Calculated properties

## ThBa3Se7 [Imm2, #44], using the r2SCAN-rVV10 relaxed structure
r2SCAN+rVV10 with independent particles and HSE06's gap, where absorption reaches 1 per μm results
calculated Eg,opt: 2.15 eV

## LuN (lutetium mononitride) [Fm-3m, #225], single point on the r2SCAN geometry
r2SCAN with independent particles and HSE06's gap, where absorption reaches 1 per μm results
remark: by direct transitions alone, 0.73 eV above the indirect gap
calculated Eg,opt: 1.58 eV
measured: band gap = 1.6 eV (rock-salt)

## CsCl-type caesium iodide, using the r2SCAN-rVV10 relaxed structure
r2SCAN with spin-orbit coupling, by independent particles and with the shift to HSE06's gap, where absorption reaches 1 per μm results
calculated Eg,opt: 4.73 eV
measured: band gap = 6.4 eV

## stibnite antimony(III) sulfide [Pnma, #62], using the r2SCAN-rVV10 relaxed structure
r2SCAN+rVV10 with independent particles and HSE06's gap, where absorption reaches 1 per μm results
remark: by direct transitions alone, 0.16 eV above the indirect gap
calculated Eg,opt: 1.98 eV
measured: band gap = 1.7 eV (orthorhombic stibnite, single crystal, optical absorption)

## beta-lithium gallium oxide, single point on the r2SCAN geometry
r2SCAN with independent particles and G0W0's gap, where absorption reaches 1 per μm results
calculated Eg,opt: 6.22 eV
measured: band gap = 5.6 eV (orthorhombic)

## bixbyite indium sesquioxide [Ia-3, #206], single point on the r2SCAN geometry
r2SCAN with independent particles and G0W0's gap, where absorption reaches 1 per μm results
calculated Eg,opt: 3.61 eV
measured: band gap = 2.8 eV (cubic, direct)

## crednerite MnCuO2, geometry: r2SCAN+U
r2SCAN+U with independent particles and HSE06's gap, where absorption reaches 1 per μm results
remark: by direct transitions alone, 0.45 eV above the indirect gap
calculated Eg,opt: 2.35 eV

## calcite-type vanadium(III) borate [R-3c, #167], geometry: r2SCAN+U
r2SCAN+U with independent particles and HSE06's gap, where absorption reaches 1 per μm results
remark: by direct transitions alone, 0.32 eV above the indirect gap
calculated Eg,opt: 3.14 eV